Computed values

Tl$_2$Te$_3$ [Cc] (at the r2SCAN+rVV10 geometry) was studied in CAM-B3LYP, where its calculated direct band gap equals 3.39 eV. In experiments on Tl2Te3 (C2/c), the band gap is 0.7 eV (single crystal, conductivity and Hall effect).
VOCl [Pmmn] was studied in PBE0, where its average volume per atom equals 18 Å3/atom. As measured, VOCl (Pmmn) has a volume of 16.44 Å³/atom (diffraction).
Within PBE+D3, BaFe$_{12}$O$_{19}$ [P6$_3$/mmc] (remark: D3 may have made this false) is found to have an E$_f$ of -1.4 eV atom⁻¹.
Within r²SCAN0, PrB6 [Pm-3m] (remark: 4f levels left out) is found to have a calculated electronic band gap of 0.0 eV.
rock salt LaTe (at the r2SCAN+rVV10 geometry) was studied in RPA, where its compression modulus equals 66 GPa. Measurements on LaTe (Fm-3m) find a bulk modulus of 55 GPa.
tetragonal Nb$_5$Ge$_3$ was studied in BLYP, where its net magnetic moment μ equals 0.0 μB/atom.
Within HSE06+D3, stannite Cu$_2$ZnGeSe$_4$ [I-42m] is found to have an average volume per atom of 21 Å3/atom. As measured, it has a volume of 21.73 Å³/atom (diffraction).
Within HSE06+D3, monazite-type CePO$_4$ is found to have a spin contribution to the Ce magnetic moment of 0.95 μB.
Li$_2$GeO$_3$ [Cmc2$_1$] was studied in r²SCAN+D3, where its C33 equals 144 GPa, its C44 equals 56.6 GPa and its C66 equals 38.2 GPa.
C14 ZrAl2 [P63/mmc] was studied in optB86b-vdW, where its average volume per atom equals 18 Å3/atom.
TiAu$_2$ [I4/mmm] was studied in DFT-LDA (remark: in its own antiferromagnetic order), where its net magnetic moment μ equals 0.0 μB/atom.
Cs2AgSbCl6 double perovskite [Fm-3m] was studied in rVV10, where its calculated direct band gap equals 2.32 eV.
defect chalcopyrite HgGa$_2$S$_4$ [I-4] was studied in revPBE, where its average volume per atom equals 25 Å3/atom. Measurements on it find a volume of 22.21 Å³/atom (diffraction).
delafossite CuInO$_2$ [R-3m] was studied in AM05, where its unit cell dimension a equals 3.314 Å and its lattice parameter c equals 17.286 Å. Experiment gives it a = 3.29, c = 17.39 Å (3-layer polytype, powder).
Within r²SCANh, CeMoO$_4$Cl [Pc] is found to have a calculated electronic band gap of 2.0 eV.
Within MS2, rock salt PrAs is found to have a unit cell dimension a of 6.032 Å. Measurements on PrAs (Fm-3m) find a = 6.01 Å (NaCl type, 298 K).